Computed values

As measured, SiC (3C, F-43m) has a Debye temperature of 1200 K. As measured, SiC (phase not stated) has a longitudinal speed of sound of 11.73 km/s (ultrasonic) and a transverse speed of sound of 7.52 km/s (ceramic, 293 K, sintered). DFT (PBEsol) predicts that SiC (space group P3m1) has a longitudinal wave speed c_L in a polycrystal of 12.09 km/s, a S-wave velocity of the polycrystalline material of 7.607 km/s and a Debye temperature from elastic constants of 1144 K.
In experiments on unstrained MgO (Fm-3m), the volume is 9.35 Å³/atom (300 K, diffraction). DFT (PBEsol) gives MgO (space group Fm-3m) (+1.2% biaxial strain in the (001) plane) a cell volume per atom of 10 A^3/atom.
AM05+SOC gives B2 LaMg (-1% uniaxial strain along [001]) a density of states N(E) averaged over approximately E_F ± 0.2 eV of 0.994 states/eV per atom and an average Fermi velocity of 3.670 10⁵ m/s.
DFT (PBEsol) predicts that rhombohedral ordered In₀.₅Ga₀.₅O (space group R3̄m, No. 166) has a cell volume per atom of 13 A^3/atom.